formula & space group & theory & remark & result & experimental value \\
\hline
cubic LiRh & Pm-3m & r2SCAN & the magnetic order is undecided & maximum magnetic moment on an individual atom 0.36 Bohr magnetons; saturation magnetisation μ_0M_s 0.17 T; Fermi-level spin polarization magnitude 35 %; energetic preference for ferromagnetism over the lowest-lying alternative ordering 3.1 meV per magnetic atom & - \\
triclinic CuNiF$_6$ & P-1 & HSE06 & - & maximum magnetic moment on an individual atom 1.28 Bohr magnetons; saturation magnetisation μ_0M_s 0.13 T & - \\
Al₅CeCu₂ & Immm, orthorhombic & r2SCAN & the magnetic order is undecided & maximum magnetic moment on an individual atom 0.93 Bohr magnetons; saturation magnetisation μ_0M_s 0.00 T; Fermi-level spin polarization magnitude 0.0 %; energetic preference for ferromagnetism over the lowest-lying alternative ordering -2 meV per magnetic atom & - \\
orthorhombic CrGe$_2$O$_6$ & Amm2 & r2SCAN+U & the magnetic order is undecided & maximum magnetic moment on an individual atom 1.92 Bohr magnetons; saturation magnetisation μ_0M_s 0.28 T; Fermi-level spin polarization magnitude 100 %; energetic preference for ferromagnetism over the lowest-lying alternative ordering 1 meV per magnetic atom & - \\
orthorhombic RaYMn$_2$O$_6$ & Pmc2$_1$ & r2SCAN & - & maximum magnetic moment on an individual atom 2.98 Bohr magnetons; saturation magnetisation μ_0M_s 0.69 T; Fermi-level spin polarization magnitude 100 %; energetic preference for ferromagnetism over the lowest-lying alternative ordering 24 meV per magnetic atom & - \\
rhombohedral Ca$_2$Co$_{15}$Ni$_2$ & R-3m & PBE & - & maximum magnetic moment on an individual atom 1.72 Bohr magnetons; saturation magnetisation μ_0M_s 1.21 T; Fermi-level spin polarization magnitude 69 %; energetic preference for ferromagnetism over the lowest-lying alternative ordering 232 meV per magnetic atom & - \\
rhombohedral Sr$_3$Os$_2$Tc$_2$O$_{12}$ & R32 & r2SCAN & - & maximum magnetic moment on an individual atom 1.43 Bohr magnetons; saturation magnetisation μ_0M_s 0.00 T & - \\
rhombohedral NiF$_3$ & R-3 & PBE+U & - & maximum magnetic moment on an individual atom 1.72 Bohr magnetons; saturation magnetisation μ_0M_s 0.25 T; energetic preference for ferromagnetism over the lowest-lying alternative ordering 9 meV per magnetic atom & - \\
orthorhombic EuMgF$_4$ & Cmc2$_1$ & r2SCAN & the magnetic order is undecided & maximum magnetic moment on an individual atom 6.78 Bohr magnetons; saturation magnetisation μ_0M_s 1.02 T; energetic preference for ferromagnetism over the lowest-lying alternative ordering 0.0 meV per magnetic atom & - \\
cubic TlFeF$_6$ & Fm-3m & r2SCAN & - & maximum magnetic moment on an individual atom 3.99 Bohr magnetons; saturation magnetisation μ_0M_s 0.00 T; energetic preference for ferromagnetism over the lowest-lying alternative ordering -41 meV per magnetic atom & - \\
cubic LiFeIn$_4$O$_8$ & F-43m & r2SCAN+U & - & maximum magnetic moment on an individual atom 3.91 Bohr magnetons; saturation magnetisation μ_0M_s 0.00 T; energetic preference for ferromagnetism over the lowest-lying alternative ordering -16.8 meV per magnetic atom & - \\
ZrTiGa & P4/nmm & r2SCAN & - & maximum magnetic moment on an individual atom 0.72 Bohr magnetons; saturation magnetisation μ_0M_s 0.18 T; Fermi-level spin polarization magnitude 13 %; energetic preference for ferromagnetism over the lowest-lying alternative ordering 3 meV per magnetic atom & - \\
tetragonal Rb$_2$NiMnCl$_6$ & P4/mmm & r2SCANh & - & maximum magnetic moment on an individual atom 4.41 Bohr magnetons; saturation magnetisation μ_0M_s 0.00 T; energetic preference for ferromagnetism over the lowest-lying alternative ordering -101 meV per magnetic atom & - \\
hexagonal Mn$_2$Ni$_2$GaGe & P-6m2 & r2SCAN & the magnetic order is undecided & maximum magnetic moment on an individual atom 3.77 Bohr magnetons; saturation magnetisation μ_0M_s 1.19 T; Fermi-level spin polarization magnitude 21 %; energetic preference for ferromagnetism over the lowest-lying alternative ordering 4 meV per magnetic atom & - \\
monoclinic CoNi$_5$Rh & Cm & r2SCAN & - & maximum magnetic moment on an individual atom 2.10 Bohr magnetons; saturation magnetisation μ_0M_s 0.98 T; Fermi-level spin polarization magnitude 73 %; energetic preference for ferromagnetism over the lowest-lying alternative ordering 58 meV per magnetic atom & - \\
rhombohedral CrMnGaC & R3m & PBE & - & maximum magnetic moment on an individual atom 1.80 Bohr magnetons; Fermi-level spin polarization magnitude 96 % & - \\
hexagonal TaV$_2$N$_2$ & P6$_3$/mmc & r2SCAN & - & maximum magnetic moment on an individual atom 1.07 Bohr magnetons; saturation magnetisation μ_0M_s 0.00 T; Fermi-level spin polarization magnitude 0.0 %; energetic preference for ferromagnetism over the lowest-lying alternative ordering -51 meV per magnetic atom & - \\
Ti3Mn3H & Fd-3m & r2SCAN & - & maximum magnetic moment on an individual atom 2.82 Bohr magnetons; saturation magnetisation μ_0M_s 0.05 T; Fermi-level spin polarization magnitude 31 % & - \\
rhombohedral RbGdO$_2$ & R-3m & HSE06 & - & maximum magnetic moment on an individual atom 6.89 Bohr magnetons; saturation magnetisation μ_0M_s 0.00 T; energetic preference for ferromagnetism over the lowest-lying alternative ordering -2 meV per magnetic atom & - \\
cubic CsMnInF$_6$ & F-43m & r2SCAN+U & - & maximum magnetic moment on an individual atom 4.31 Bohr magnetons; saturation magnetisation μ_0M_s 0.00 T; energetic preference for ferromagnetism over the lowest-lying alternative ordering -4 meV per magnetic atom & - \\
LiVWCl6 & P312 & r2SCAN+U & - & maximum magnetic moment on an individual atom 2.40 Bohr magnetons; saturation magnetisation μ_0M_s 0.00 T & - \\
tetragonal Sc$_2$TiCo$_2$ & I4/mmm & PBE & - & maximum magnetic moment on an individual atom 0.70 Bohr magnetons; saturation magnetisation μ_0M_s 0.00 T; Fermi-level spin polarization magnitude 0.0 %; energetic preference for ferromagnetism over the lowest-lying alternative ordering -4 meV per magnetic atom & - \\
orthorhombic BeCoSiO$_4$ & I2$_1$2$_1$2$_1$ & r2SCAN+U & - & maximum magnetic moment on an individual atom 2.52 Bohr magnetons; saturation magnetisation μ_0M_s 0.00 T; energetic preference for ferromagnetism over the lowest-lying alternative ordering -1 meV per magnetic atom & - \\
LuVO$_3$ perovskite & - & r2SCAN & - & maximum magnetic moment on an individual atom 1.50 Bohr magnetons; saturation magnetisation μ_0M_s 0.43 T; energetic preference for ferromagnetism over the lowest-lying alternative ordering 8 meV per magnetic atom & ordered moment = 1.2 μB (single crystal, for V, single-crystal neutron diffraction and spherical neutron polarimetry) \\
trigonal CuVS$_2$ & P31m & r2SCAN & - & maximum magnetic moment on an individual atom 1.80 Bohr magnetons; saturation magnetisation μ_0M_s 0.00 T; energetic preference for ferromagnetism over the lowest-lying alternative ordering -1 meV per magnetic atom & - \\
Br₆CsRu & R3̄m, rhombohedral & r2SCAN+rVV10 & - & maximum magnetic moment on an individual atom 1.78 Bohr magnetons; saturation magnetisation μ_0M_s 0.00 T; energetic preference for ferromagnetism over the lowest-lying alternative ordering -23 meV per magnetic atom & - \\
tetragonal PrMg$_4$Pd$_2$Pb & I4/mmm & r2SCAN & 4f moments left out; the magnetic order is undecided & maximum magnetic moment on an individual atom 0.25 Bohr magnetons; saturation magnetisation μ_0M_s 0.00 T; Fermi-level spin polarization magnitude 0.0 %; energetic preference for ferromagnetism over the lowest-lying alternative ordering -6.2 meV per magnetic atom & - \\
tetragonal Ac$_2$NiCoO$_6$ & P4/mmm & r2SCAN+U & - & maximum magnetic moment on an individual atom 1.78 Bohr magnetons; energetic preference for ferromagnetism over the lowest-lying alternative ordering 87 meV per magnetic atom & - \\
orthorhombic ZnFeO$_2$ & Fdd2 & r2SCAN+U & - & maximum magnetic moment on an individual atom 3.29 Bohr magnetons; saturation magnetisation μ_0M_s 0.00 T; energetic preference for ferromagnetism over the lowest-lying alternative ordering -69 meV per magnetic atom & - \\
SrOsO4 & Pc & r2SCAN & - & maximum magnetic moment on an individual atom 0.62 Bohr magnetons; saturation magnetisation μ_0M_s 0.00 T; energetic preference for ferromagnetism over the lowest-lying alternative ordering -77 meV per magnetic atom & - \\
orthorhombic BaAuRuO$_5$ & Cmcm & r2SCAN & - & maximum magnetic moment on an individual atom 1.37 Bohr magnetons; saturation magnetisation μ_0M_s 0.00 T; energetic preference for ferromagnetism over the lowest-lying alternative ordering -135 meV per magnetic atom & - \\
triclinic K$_3$NiO$_2$(SeO$_3$) & P-1 & r2SCAN+U & - & maximum magnetic moment on an individual atom 0.77 Bohr magnetons; saturation magnetisation μ_0M_s 0.00 T; energetic preference for ferromagnetism over the lowest-lying alternative ordering -5 meV per magnetic atom & - \\